Calculations on Al3 Cu2 in P-3m1 with PBE yield a unit-cell edge length a of 4.145 angstrom, a c of 5.047 angstrom, a density of 4.600 g/cm^3 and a mean nearest-neighbour distance of 2.480 angstrom. Measurements on Al3 Cu2 (P-3m1) find a = 4.106, c = 5.094 Å (τ3).

With PW91, we obtain for SnPb5Si2 in P3m1 an average volume per atom of 36.0 Å³/atom.

With PET-OMat-S (machine-learned potential), we obtain for Hg1 Pb3 Te4 in R-3m an average volume per atom of 33.8 Å³/atom.

Calculations on fluorite TiO2 with WC (remark: doubtful: it includes the strain energy of another functional's geometry) yield an energy relative to anatase of 228.6 meV per atom.

With rigid-ion Morse (force field), we obtain for Ge1 O8 Si2 Sn1 in Cmm2 (under uniaxial strain of +2.4% in the [100] direction) an average volume per atom of 9.6 Å³/atom.

With PBE+D3(BJ), we obtain for SnS2 in P63/mmc (remark: doubtful) a density of states N(E) averaged over approximately EF ± 0.2 eV of 0.141 states/eV per atom.

Calculations on Pb6SeS5 in C2/m (-1.5% biaxial strain in the (010) plane) with LDA yield an E_strained − E_unstrained of 3.790 meV per atom and an average in-plane stress (σxx + σyy)/2 (tensile > 0) of -1.762 GPa.

With SevenNet-0+D3(BJ) (machine-learned potential), we obtain for Fe1 Na1 O2 in C2/m ((100) in-plane biaxial strain of -1%) an average volume per atom of 10.6 Å³/atom. In experiments on unstrained Fe1 Na1 O2 (Pna21), the volume is 13.60 Å³/atom (diffraction).

With r2SCAN, we obtain for an isolated sheet of Mo1 S2 Se2 W1 (biaxially strained in plane by +1.6%) a valence band maximum below the vacuum level of 5.72 eV.

With r2SCAN, we obtain for Al2 As3 Ga2 P1 in P-4m2 (+1% biaxial strain in (001), no Poisson relaxation) a static dielectric constant of 11.7.

Calculations on an isolated sheet of ordered TiS0.5Se1.5 with PBE yield an EA of 5.64 eV.

With PBEsol, we obtain for fluorite-type CoSi2 a density of states N(E) averaged over approximately EF ± 0.2 eV of 0.339 states/eV per atom, an average electron speed at the Fermi level of 7.560 10⁵ m/s, a G_Hill of 72.93 GPa, an aggregate Young's modulus Y (VRH) of 194.5 GPa, an elastic stiffness constant C11 of 262.3 GPa and an elastic stiffness constant C12 of 160.9 GPa. In experiments on it, the Young's modulus is 160 GPa, the C11 is 225 GPa (single crystal, 298 K, ultrasonic) and the C12 is 138 GPa (single crystal, 298 K, ultrasonic).

Calculations on Co1 Cu1 Ni2 in P-6m2 with PET-OMat-S (machine-learned potential) yield a G_Hill of 76.85 GPa, an aggregate Young's modulus Y (VRH) of 202.0 GPa, an elastic stiffness constant C11 of 301.9 GPa, an elastic stiffness constant C12 of 141.0 GPa, an elastic stiffness constant C13 of 103.7 GPa and an elastic stiffness constant C33 of 330.9 GPa.

With PBE, we obtain for Cd1 Rh1 in P6_3/mmc an average volume per atom of 20.7 Å³/atom.

Calculations on NbTaRuCo5 in Pmm2 (at 7.5 GPa) with r2SCAN yield a unit-cell edge length a of 3.612 angstrom, a unit-cell edge length b of 3.627 angstrom, a c of 7.253 angstrom, a density of 11.70 g/cm^3, a mean nearest-neighbour distance of 2.531 angstrom and a min. Nb–1NN distance of 2.526 angstrom.

Calculations on Nb1 O4 W1 in Pmmm with CHGNet 0.3.0 (machine-learned potential) (remark: doubtful: it relaxed to a cell whose proportions differ from the given one's by over 8%) yield a B0 of 169 GPa.